Calculations on SrAgAs in P63/mmc with DFT (r2SCAN) yield a density of 6.010 g/cm³, a mean distance to the nearest neighbour of 2.865 Å, a lattice constant a of 4.537 Å, a lattice constant c of 8.381 Å and a shortest distance from Ag to another atom of 2.620 Å. In the lab, it shows a = 4.529, c = 8.291 Å (diffraction).

With PET-MAD-S 1.6 (machine-learned potential), we obtain for Ga2Sc4N3P3 in P3m1 a lowest optical phonon at the zone centre (negative if imaginary) of -34.95 cm⁻¹.

With rVV10, we obtain for La2SnBr2 in R-3m a formation energy of -1.58 eV per atom.

Calculations on MgPb3Se2Te2 in Cmmm with DFT-PBEsol yield a volume of 29.1 Å³ per atom.

With DFT-PBEsol, we obtain for delta-Gd6UO12 (remark: without LO-TO splitting) a highest zone-center phonon frequency of 704 cm⁻¹.

Calculations on C15 TaCr2 with PET-OMat-S (machine-learned potential) yield a longitudinal speed of sound in a polycrystal of 5.452 km/s, a transverse speed of sound in a polycrystal of 2.564 km/s and an elastic Debye temperature of 357.7 K.

Calculations on IrAlF6 in R-3 with DFT-PBEsol yield a calculated smallest direct gap of 2.122 eV.

With r²SCAN+D3(BJ), we obtain for Hf2Sn3Se10 in P-3m1 a density of 6.435 g/cm³, a mean distance to the nearest neighbour of 2.691 Å, a lattice constant a of 3.793 Å, a lattice constant c of 31.13 Å and a mean distance from the Se site to its 3 nearest neighbours of 2.691 Å.

Calculations on In3GaP4 in Amm2 ((001) biaxial strain, ε = +2.25%) with DFT-PBEsol (remark: without LO-TO splitting) yield a highest zone-center phonon frequency of 331 cm⁻¹.

Calculations on Ge2Al2S5 in P-3m1 with hybrid DFT (HSE06) (remark: doubtful: it includes the strain energy of another functional's geometry) yield a formation energy of -0.62 eV per atom.

With hybrid DFT (HSE06), we obtain for Ga3Al3P4N2 in P3m1 a calculated smallest direct gap of 0.632 eV.

Calculations on Ti3TaC3 in Cmcm with HISS yield a calculated band gap of 0.00 eV.